Calculated properties

[DFT (LDA)] Ca3Mg2In2, thin (001)-oriented layer, about 10 Å thick (on the ordered crystal's own axes), with Li for the outermost Ca: density of states within about 0.2 eV of the Fermi level = 0.673 states/eV per atom
[r2SCAN+SOC] PdCu2Sn2 in P-6m2, (11-20) surface, 6.6 Å film: density of states within about 0.2 eV of the Fermi level = 0.435 states/eV per atom
[DFT-PBEsol] Sc5Co4Cu in P4/mmm, #123: density of states within about 0.2 eV of the Fermi level = 0.522 states/eV per atom
[hybrid DFT (HSE06)] Ti2ZnAl in P4/mmm, #123: density of states within about 0.2 eV of the Fermi level = 0.651 states/eV per atom, mean Fermi velocity = 3.965 10⁵ m/s
[DFT (r2SCAN)] CrMn2Ga in P4/mmm, (110) surface, 6.0 Å film (remark: doubtful): density of states within about 0.2 eV of the Fermi level = 0.584 states/eV per atom, spin polarisation near the Fermi level = -1.41 %, largest spin moment on one atom = 4.073 μB
[DFT (r2SCAN)] Pd3Ni3Ge2Si(10-10) slab in P-62m, #189, 16.1 Å film: density of states within about 0.2 eV of the Fermi level = 0.332 states/eV per atom
[hybrid DFT (HSE06)] PtTe5(1 0 0) slab in Cmmm, #65, 4.1 Å film (remark: doubtful): density of states within about 0.2 eV of the Fermi level = 0.509 states/eV per atom
[r2SCAN+D3(BJ)] TaPtSe2Te2 in Pm, #6, atomically thin sheet, 2 layers (remark: doubtful: the average over energy may be far from the value at the Fermi level itself, and can even change the other way): density of states within about 0.2 eV of the Fermi level = 0.538 states/eV per atom
[hybrid DFT (HSE06)] Y3CuGa2Al3 in P-62m: density of states within about 0.2 eV of the Fermi level = 0.376 states/eV per atom
[DFT (r2SCAN)] HgP2(11-20) slab in P63/mmc, #194, 8.2 Å film (remark: doubtful): density of states within about 0.2 eV of the Fermi level = 0.225 states/eV per atom
[GAM] D019 Fe3Ga: density of states within about 0.2 eV of the Fermi level = 0.708 states/eV per atom, spin polarisation near the Fermi level = -45.71 %, largest spin moment on one atom = 2.460 μB [observed: Fe3Ga (Fm-3m): ordered moment = 1.7 μB (for Fe)]
[r2SCAN+SOC] PtPb2(1 0 0) slab in I4/mcm, #140, 13.9 Å film: density of states within about 0.2 eV of the Fermi level = 0.471 states/eV per atom
[DFT (r2SCAN)] TaRh2 in Cmmm: density of states within about 0.2 eV of the Fermi level = 0.453 states/eV per atom
[r2SCAN+SOC] Pt3Cu4(0 0 1) slab in C2/m, #12, 12.2 Å film: density of states within about 0.2 eV of the Fermi level = 0.585 states/eV per atom
[DFT (r2SCAN)] RuB in P-6m2, #187: density of states within about 0.2 eV of the Fermi level = 0.260 states/eV per atom, mean Fermi velocity = 7.009 10⁵ m/s
[v2-sregTM] Mg2Pt4Pd2B in I4/mmm, #139: density of states within about 0.2 eV of the Fermi level = 0.490 states/eV per atom
[r2SCAN+SOC] BaCuSi in P-6m2, #187: density of states within about 0.2 eV of the Fermi level = 0.714 states/eV per atom, mean Fermi velocity = 3.996 10⁵ m/s
[DFT (LDA)] Pt4AgCu5(1 0 1) slab in P4/mmm, #123, 5.4 Å film: density of states within about 0.2 eV of the Fermi level = 0.858 states/eV per atom
[DFT (r2SCAN)] Sc5PtNi4(1 1 0) slab in P4/mmm, #123, 8.9 Å film (remark: doubtful): density of states within about 0.2 eV of the Fermi level = 0.653 states/eV per atom
[DFT-PBEsol] RbPdF6, thin (11-20)-oriented layer, about 8 Å thick (on the ordered crystal's own axes) (remark: doubtful: the average over energy may be far from the value at the Fermi level itself, and can even change the other way): density of states within about 0.2 eV of the Fermi level = 1.600 states/eV per atom
[hybrid DFT (HSE06)] Mn3IrSi(1 1 0) slab in P213, #198, 8.8 Å film: density of states within about 0.2 eV of the Fermi level = 0.276 states/eV per atom, spin polarisation near the Fermi level = 6.86 %, largest spin moment on one atom = 4.001 μB
[HSE12s] CsCl-type VRu(1 1 0) slab, 10.5 Å film: density of states within about 0.2 eV of the Fermi level = 0.825 states/eV per atom
[HISS] Nb2MoGa2(1 0 1) slab in P4/mbm, #127, 6.2 Å film: density of states within about 0.2 eV of the Fermi level = 0.390 states/eV per atom
[DFT-PBEsol] NiAl5, thin (110)-oriented layer, about 8 Å thick, with Co for the outermost Al: density of states within about 0.2 eV of the Fermi level = 1.069 states/eV per atom, spin polarisation near the Fermi level = -39.39 %, largest spin moment on one atom = 1.478 μB
[r2SCAN+SOC] Heusler ZrNi2Ga in Fm-3m, #225: density of states within about 0.2 eV of the Fermi level = 0.762 states/eV per atom, mean Fermi velocity = 3.292 10⁵ m/s
[r2SCAN+SOC] Hf2TaMoSi2 in Pmn21, (100) surface, 3.5 Å film: density of states within about 0.2 eV of the Fermi level = 0.873 states/eV per atom
[rVV10] WSnS2Te2 in Cm, #8, atomically thin sheet, 3 layers: density of states within about 0.2 eV of the Fermi level = 0.461 states/eV per atom
[hybrid DFT (HSE06)] RuCuO4, thin (010)-oriented layer, about 9 Å thick ({100} on the underlying tetragonal axes), with S for the outermost O: density of states within about 0.2 eV of the Fermi level = 0.201 states/eV per atom
[BEEF-vdW] Mn4RhCo3(1 0 0) slab in I4/mmm, #139, 6.1 Å film: density of states within about 0.2 eV of the Fermi level = 1.164 states/eV per atom, spin polarisation near the Fermi level = 5.16 %, largest spin moment on one atom = 3.534 μB
[TM] YPtNi in P-62m, (10-10) surface, 17.6 Å film: density of states within about 0.2 eV of the Fermi level = 0.660 states/eV per atom
[DFT-PBEsol] Au6Ag5In, thin (001)-oriented layer, about 12 Å thick ({110} on the underlying tetragonal axes), with Cu for the outermost Au (remark: doubtful): density of states within about 0.2 eV of the Fermi level = 0.321 states/eV per atom
[DFT-PBEsol] NiFe, thin (110)-oriented layer, about 9 Å thick ({100} on the underlying cubic axes): density of states within about 0.2 eV of the Fermi level = 0.847 states/eV per atom, spin polarisation near the Fermi level = -62.42 %, largest spin moment on one atom = 2.906 μB